Computed values

* Ga5Al3As8 (space group Cm), at 8 GPa: DFT-r2SCAN longest distance from As to its first shell of neighbours 2.395 Å, change in volume -8.503 %
* AgAlTe2 (space group Pna21): DFT-r2SCAN energy of formation -0.44 eV per atom
* intermetallic TaPd2Ni (space group I4/mmm): EAM (force field) (remark: doubtful: it relaxed to a cell whose proportions differ from the given one's by over 8%) lowest optical phonon at the zone centre (negative if imaginary) 108.5 cm⁻¹
* lead cadmium mercury selenide PbCd2HgSe4 (space group C2): DFT-HSE06 energy relative to the I-42m order 1.823 meV/atom
* magnesium mercury cadmium telluride Mg2HgCdTe4 (space group P3m1): WC mean electron mass 0.07 electron masses
* C4H10Se (space group P1), +0.5% biaxial strain in the (010) plane: rVV10 hole mass (harmonic mean over directions) 5.059 m_e
* magnesium lead zinc selenide MgPbZnSe3 (space group P63mc), at 6 GPa: DFT-r2SCAN hole mass (harmonic mean over directions) 0.532 m_e
* rutile MoO2 (space group P42/mnm), -0.75% biaxial strain in the (110) plane: DFT-HSE06 density of states within about 0.2 eV of the Fermi level 0.082 states/eV per atom, spin polarisation near the Fermi level 100 %, largest spin moment on one atom 1.387 μB
* gallium indium aluminum nitride GaIn2AlN4 (space group I4/mmm): DFT-r2SCAN computed band gap 0.00 eV
* C4H8N10O8 (space group P-1), +0.8% biaxial strain in the (010) plane: r2SCAN+D3(BJ) volume 9.5 Å³ per atom [lab value: unstrained C4H8N10O8 (P-1): volume 9.79 Å³/atom (296 K, diffraction)]
* Rh2RuAl4 (space group R3m): DFT-HSE06 volume 14.4 Å³ per atom
* strontium calcium phosphide SrCaP4 (space group C2): DFT-HSE06 computed band gap 0.00 eV
* ZrTiO4 (space group Pmmm), -1.2% uniaxial strain along [010]: DFT-PBEsol (remark: doubtful) mean electron mass 0.92 electron masses
* NbVS2Se2 (space group P-3m1), no spin: rVV10+SOC (remark: doubtful: the k-mesh, or the interpolation on it, may be too coarse) energy relative to the ferromagnetic start 33.65 meV per V atom
* strontium gold germanide SrAuGe2 (space group Cmcm), +1% biaxial strain in the (001) plane: DFT-PBEsol computed band gap 0.00 eV
* Sr6AlInO2 (space group Fm-3m), +0.75% biaxial strain in the (001) plane: DFT-r2SCAN density of states within about 0.2 eV of the Fermi level 0.852 states/eV per atom, energy relative to the unstrained cell 0.316 meV/atom, mean in-plane stress, positive in tension 0.305 GPa